First-principles data

r²SCAN run on Ag6MgY (C2/m) finished: energy of formation = -0.2 eV per atom
r²SCAN run on Cs2PtF6 (P-3m1) finished: lattice constant a = 6.230 Å, lattice constant c = 4.981 Å [experimental value: a = 6.225, c = 5.018 Å (298 K, powder X-ray diffraction)]
PBEsol run on Cr2HfN5Zr2 (C2/m), (001) surface, 9.8 Å slab finished: mean distance to the nearest neighbour = 2.056 Å, distance between the film's outermost nuclei = 8.762 Å, shortest distance between two atoms = 1.982 Å
MACE-MPA-0 (machine-learned potential) run on La2Pd6P (R-3m), (0001) surface, 5.7 Å film finished: surface energy = 1.0 J/m²
PBEsol run on Sr2Rh4CuSb3 (P-4m2), neutral H interstitial, 30-atom cell finished: density of states within about 0.4 eV of the Fermi level = 0.597 states/eV per atom
HISS run on GaAlP2 (P21/m), (001) surface, 19.3 Å film finished: electron affinity = 3.7 eV
r²SCAN run on FeNZr3 (Cmcm), (110) surface, 6.2 Å slab finished: surface energy = 2.0 J/m²
rVV10 run on Bi2SbSe3 (P-3m1), Sn at the Bi position (site 2 of 2), substituted fraction x = 1/12 finished: theoretical gap between filled and empty levels = 0.000 eV
WC run on AgBa2LiP2 (P-6m2), (11-20) surface, 8.9 Å slab finished: ionization potential = 3.1 eV
r²SCAN run on C3OSe4Y8 (R-3m), neutral missing Se atom (site 2 of 2), supercell size: 32 atoms finished: density of states within about 0.4 eV of the Fermi level = 0.307 states/eV per atom
AM05 run on BN4Zr5 (I4/m) finished: density of states within about 0.4 eV of the Fermi level = 0.283 states/eV per atom
r²SCAN run on Fe2O5Zr (Cmcm), neutral missing O atom (next to 3 Fe and 1 Zr), 48-atom simulation cell, with respect to the elemental phases finished: defect formation energy = 4.0 eV
PBEsol run on CaSn3S4 (Cmmm), P substituting for S (next to 2 Ca and 4 Sn), 1 in 16 finished: substitution energy = 1.4 eV
PBEsol run on Ba4Pd3 (I-43d), neutral Ba interstitial, 28-atom cell, Ba-rich finished: defect formation energy = 1.6 eV
r²SCAN run on ScZn4Zr5 (P4/mmm), (110) surface, 4.6 Å slab finished: work function = 3.7 eV
r²SCAN run on NbO4Zr (I41md), (110) surface, 9.6 Å slab finished: electron affinity = 3.8 eV